Computed values

When CaCu2 (Imma) is calculated with MACE-MPA-0 (machine-learned potential) (remark: without LO-TO splitting), the maximum zone-center phonon frequency (no LO-TO splitting) is 184 cm⁻¹. We ran r2SCAN meta-GGA on V2AlC (R-3m, rhombohedral) (remark: without LO-TO splitting) and found that its maximum zone-center phonon frequency (no LO-TO splitting) is 715 cm⁻¹. We ran r2SCAN+D3(BJ) on Ag2HfI6 (R-3) (on the lattice of Na2HfI6) (remark: without LO-TO splitting) and found that its maximum zone-center phonon frequency (no LO-TO splitting) is 137 cm⁻¹. We ran HSE06 hybrid DFT on SrPt2GeAl (I-4m2, tetragonal) (remark: without LO-TO splitting) and found that its maximum zone-center phonon frequency (no LO-TO splitting) is 275 cm⁻¹. We ran DFT (PBEsol) on Cu2CdTiS4 (I-42m, tetragonal) ([100] axis strained uniaxially by -1.5%) (remark: without LO-TO splitting) and found that its maximum zone-center phonon frequency (no LO-TO splitting) is 414 cm⁻¹. When BaSr2O3 (P-3m1, trigonal) is calculated with r2SCAN+D3(BJ) (remark: without LO-TO splitting), the maximum zone-center phonon frequency (no LO-TO splitting) is 438 cm⁻¹. When Zn2ScAl3O8 (R-3m, rhombohedral) is calculated with MACE-MPA-0 (machine-learned potential) (remark: without LO-TO splitting), the maximum zone-center phonon frequency (no LO-TO splitting) is 683 cm⁻¹. When Ti2PtPdIn2 (P-6m2) is calculated with MACE-MPA-0 (machine-learned potential) (remark: without LO-TO splitting), the maximum zone-center phonon frequency (no LO-TO splitting) is 198 cm⁻¹. We ran DFT (PBEsol) on LiMgH3 (R3c, rhombohedral) (shear strain of +0.75% between the [11-20] and [1-100] directions) (remark: without LO-TO splitting) and found that its maximum zone-center phonon frequency (no LO-TO splitting) is 1374 cm⁻¹. We ran DFT (PBEsol) on V6Mo3MnCr2 (Cmmm) (+2.4% uniaxial strain along [010], other dimensions held) (remark: without LO-TO splitting) and found that its maximum zone-center phonon frequency (no LO-TO splitting) is 332 cm⁻¹. We ran PET-MAD-S 1.6 (machine-learned potential) on La2PtAu (Amm2, orthorhombic) (remark: without LO-TO splitting) and found that its maximum zone-center phonon frequency (no LO-TO splitting) is 125 cm⁻¹. When Y2AlGaW2O12 (P-3) is calculated with DFT (PBEsol) (remark: without LO-TO splitting), the maximum zone-center phonon frequency (no LO-TO splitting) is 895 cm⁻¹. When BaMgAg (P-6m2, hexagonal) is calculated with HSE06 hybrid DFT (remark: without LO-TO splitting), the maximum zone-center phonon frequency (no LO-TO splitting) is 186 cm⁻¹. When HfSeH2 (R3m) (-2.25% biaxial strain in the (0001) plane) is calculated with BLYP (remark: without LO-TO splitting), the maximum zone-center phonon frequency (no LO-TO splitting) is 1425 cm⁻¹. In experiments on Sb2Te (P-3m1), the highest zone-centre phonon is 162 cm⁻¹ (film, Raman at room temperature). We ran rVV10 on hexagonal Sb2Te (P-3m1) (-0.75% biaxial strain in the (10-10) plane) (remark: without LO-TO splitting) and found that its maximum zone-center phonon frequency (no LO-TO splitting) is 162 cm⁻¹. When BaLaPt4 (F-43m) is calculated with DFT (PBEsol) (remark: without LO-TO splitting), the maximum zone-center phonon frequency (no LO-TO splitting) is 194 cm⁻¹. Experimentally, V2O5 (P21/m) has a highest zone-centre phonon of 1017 cm⁻¹ (powder, Raman spectroscopy). When beta-V2O5 is calculated with r2SCAN+D3(BJ) (remark: without LO-TO splitting), the maximum zone-center phonon frequency (no LO-TO splitting) is 1103 cm⁻¹. When ZrInAl2 (P4/mmm) is calculated with PET-OMAD-S (machine-learned potential) (remark: without LO-TO splitting), the maximum zone-center phonon frequency (no LO-TO splitting) is 284 cm⁻¹. When SnZrS3Se (Cm, monoclinic) is calculated with rVV10 (remark: without LO-TO splitting), the maximum zone-center phonon frequency (no LO-TO splitting) is 309 cm⁻¹. We ran PET-OMAD-S (machine-learned potential) on RbCdBiBr3Cl3 (P1, triclinic) (remark: without LO-TO splitting) and found that its maximum zone-center phonon frequency (no LO-TO splitting) is 223 cm⁻¹. We ran HSE06 hybrid DFT on SrCaCdGa (F-43m, cubic) (remark: without LO-TO splitting) and found that its maximum zone-center phonon frequency (no LO-TO splitting) is 155 cm⁻¹. We ran SevenNet-l3i5+D3(BJ) (machine-learned potential) on CaClI (C2/m) (+1.5% uniaxial strain along [001]) (remark: without LO-TO splitting) and found that its maximum zone-center phonon frequency (no LO-TO splitting) is 226 cm⁻¹. When SrLaCu (Cmcm, orthorhombic) is calculated with DFT (PBEsol) (remark: without LO-TO splitting), the maximum zone-center phonon frequency (no LO-TO splitting) is 146 cm⁻¹. When Sc3In2GaN6 (P3m1, trigonal) is calculated with r2SCAN meta-GGA (remark: without LO-TO splitting), the maximum zone-center phonon frequency (no LO-TO splitting) is 682 cm⁻¹. When CaSnO3 (Cmcm) (+1% uniaxial strain along [100]) is calculated with r2SCAN+D3(BJ)-ATM (remark: without LO-TO splitting), the maximum zone-center phonon frequency (no LO-TO splitting) is 700 cm⁻¹. When MgSiN2 (wurtzite-derived orthorhombic, Pna21) is measured, the highest zone-centre phonon is 1026 cm⁻¹ (powder, Raman). When chalcopyrite MgSiN2 is calculated with DFT (PBEsol) (remark: without LO-TO splitting), the maximum zone-center phonon frequency (no LO-TO splitting) is 866 cm⁻¹. When RhAsSe (P2_13, cubic) (P = 20 GPa) is calculated with r2SCAN meta-GGA (remark: without LO-TO splitting), the maximum zone-center phonon frequency (no LO-TO splitting) is 327 cm⁻¹. When Ba2Cu2Cd2S5 (C2/m) is calculated with DFT (PBEsol) (remark: without LO-TO splitting), the maximum zone-center phonon frequency (no LO-TO splitting) is 298 cm⁻¹. When Hf3PtS3Se5 (P3m1, trigonal) is calculated with rVV10 (remark: without LO-TO splitting), the maximum zone-center phonon frequency (no LO-TO splitting) is 302 cm⁻¹. We ran PET-OMAD-S (machine-learned potential) on CuAu-type NbIr (uniaxial [100] strain of -1.5%, laterally clamped) (remark: without LO-TO splitting) and found that its maximum zone-center phonon frequency (no LO-TO splitting) is 214 cm⁻¹. When Si2ZrTiO8 (Cmm2, orthorhombic) is calculated with DFT (PBEsol) (remark: without LO-TO splitting), the maximum zone-center phonon frequency (no LO-TO splitting) is 860 cm⁻¹. When ICl3 (P-1, triclinic) (P = 6 GPa) is calculated with PBEsol+D3 (remark: without LO-TO splitting), the maximum zone-center phonon frequency (no LO-TO splitting) is 352 cm⁻¹.